First-principles data

## Be2SSe (P-4m2), at 2 GPa
hybrid DFT (HSE06) results
volume: 15.3 Å3/atom

## rhombohedral boron monoselenide (R-3m), at 1 GPa
HSE06+D3(BJ) results
calculated band gap: 2.34 eV

## rhombohedral Ta$_{6}$Nb (R-3)
DFT (PBEsol) results
c$_{33}$: 290.9 GPa
c$_{44}$: 60.62 GPa
Poisson's ratio (Hill): 0.358
longitudinal sound velocity v$_{l}$ (polycrystalline): 4.274 km s⁻¹
isotropic aggregate V$_{S}$: 2.007 km s⁻¹
Debye temperature from elastic constants: 258.5 K

## B2Al3P3Sb2 (R3m)
DFT (PBEsol) results
lowest optical-branch frequency at the BZ center (negative for an imaginary mode): 39.56 1/cm

## TlAlNAs (R3m)
DFT (r2SCAN) results
DOS within ~0.2 eV of E$_{F}$: 0.234 states/eV per atom
Voigt–Reuss–Hill shear modulus: 15.60 GPa
E$_{Hill}$: 42.88 GPa
c$_{11}$: 108.0 GPa
c$_{12}$: 64.58 GPa
c$_{13}$: 23.18 GPa

## K2AcLaTe4 (P2/m)
DFT (PBEsol) results
ΔH$_{f}$: -1.45 eV atom⁻¹

## cubic ScAgPdIn (F-43m)
hybrid DFT (HSE06) results
c$_{13}$: 97.76 GPa
c$_{33}$: 129.5 GPa
c$_{44}$: 62.61 GPa
Poisson's ratio (Hill): 0.349

## cubic RhIn$_{2}$ (Fm-3m), on the lattice of AuIn2
DFT (LDA) results
lowest optical-branch frequency at the BZ center (negative for an imaginary mode): 117.2 1/cm

## ReMoS3Te (P3m1), at 3 GPa
r2SCAN+D3(BJ) results
volume: 18.2 Å3/atom

## 4H-SiC (P63mc), +3% shear strain between [0001] and [1-100]
non-SCC DFTB (tight binding) results
remark: without LO-TO splitting
top zone-centre optical mode: 815 1/cm
observed: unstrained SiC (3-layer polytype, F-43m): highest zone-centre phonon = 795 cm⁻¹ (Raman)

## hexagonal LaZrCu$_{2}$Ga$_{2}$ (P-6m2)
hybrid DFT (HSE06) results
calculated band gap: 0.00 eV

## Hf3Cu2Ag (Cmm2)
PET-MAD-S 1.6 (machine-learned potential) results
volume: 17.6 Å3/atom

## cubic Sc$_{3}$GaN (Pm-3m)
DFT (LDA) results
remark: without LO-TO splitting
top zone-centre optical mode: 555 1/cm

## tetragonal silver metaborate (I-42d)
DFT (PBEsol) results
Voigt–Reuss–Hill shear modulus: 83.57 GPa
E$_{Hill}$: 221.1 GPa
c$_{11}$: 339.1 GPa
c$_{12}$: 137.2 GPa
c$_{13}$: 164.1 GPa

## tetragonal ordered Sr$_{0.25}$Ca$_{0.75}$S (P4/mmm)
hybrid DFT (HSE06) results
lattice parameter along the a axis: 4.103 Å
lattice parameter c: 11.57 Å
crystal density: 2.865 g/cm3
avg. NN distance r$_{NN}$: 2.848 Å

## trigonal NaInS$_{2}$ (P-3m1)
PET-MAD-S 1.6 (machine-learned potential) results
c$_{44}$: 16.83 GPa
Poisson's ratio (Hill): 0.288
longitudinal sound velocity v$_{l}$ (polycrystalline): 4.609 km s⁻¹
isotropic aggregate V$_{S}$: 2.514 km s⁻¹
Debye temperature from elastic constants: 301.7 K

## orthorhombic ordered Hg$_{0.8}$Zn$_{0.2}$Se$_{0.8}$Te$_{0.2}$ (Imm2)
MACE-MPA-0 (machine-learned potential) results
remark: without LO-TO splitting
top zone-centre optical mode: 177 1/cm

## rhombohedral ordered SrSe$_{0.5}$Te$_{0.5}$ (R3m)
DFT (r2SCAN) results
energy relative to the R-3m phase: 78.66 meV/atom

## trigonal Ir$_{2}$Ni (P-3m1)
DFT (PBEsol) results
magnetic moment: 0.03 μB/atom

## hexagonal LiPtGa (P6$_{3}$/mmc), on the lattice of ZrPtGa
PET-OMat-S (machine-learned potential) results
remark: without LO-TO splitting
top zone-centre optical mode: 339 1/cm

## RbNa2H3 (Immm)
r2SCAN+D3(BJ) results
orientationally averaged electronic relative permittivity ε$_{r}$,∞: 2.781
direction-averaged n(0): 1.668

## HgPb2I4 (C2/m)
rev-vdW-DF2 results
isotropic aggregate V$_{S}$: 0.765 km s⁻¹
Debye temperature from elastic constants: 69.18 K

## orthorhombic lanthanum sulfide chloride (Pnma)
PET-MAD-S 1.6+D3(BJ) (machine-learned potential) results
mean phonon thermal conductivity κ$_{ph}$ at a temperature of 300 K: 1.898 W m-1 K-1
isotropic average of the lattice thermal conductivity tensor at room temperature in the absence of isotopic disorder: 1.906 W m-1 K-1

## tetragonal Hf$_{4}$Pd (I4/mmm)
PET-MAD-S 1.6 (machine-learned potential) results
volume: 20.6 Å3/atom

## tetragonal ordered YTiSn$_{0.75}$Ge$_{0.25}$ (I4mm)
DFT (LDA) results
magnetic moment: 0.00 μB/atom

## Ti5CuAl4 (P4/mmm)
N12 results
volume: 15.5 Å3/atom

## tetragonal VPt$_{2}$Ag (P4/mmm)
r2SCAN+rVV10 results
calculated band gap: 0.00 eV

## tetragonal SrHfN$_{2}$ (P4/nmm)
DFT (PBEsol) results
lowest optical-branch frequency at the BZ center (negative for an imaginary mode): 73.08 1/cm
orientationally averaged electronic relative permittivity ε$_{r}$,∞: 6.840
direction-averaged n(0): 2.615

## tetragonal ordered Mg$_{0.75}$Zn$_{0.25}$O (P4/nmm), -2.25% biaxial strain in the (001) plane, other dimensions held
DFT (r2SCAN) results
calculated minimum direct band gap: 4.672 eV

## rhombohedral BeHg$_{6}$Se$_{5}$Te$_{2}$ (R3m)
DFT (PBEsol) results
remark: without LO-TO splitting
top zone-centre optical mode: 507 1/cm

## monoclinic Au$_{2}$HgGeS$_{2}$Se$_{2}$ (C2)
DFT (r2SCAN) results
lowest optical-branch frequency at the BZ center (negative for an imaginary mode): 34.05 1/cm

## orthorhombic cobalt digermanide (Cmce)
CHGNet 0.3.0 (machine-learned potential) results
lowest optical-branch frequency at the BZ center (negative for an imaginary mode): 35.33 1/cm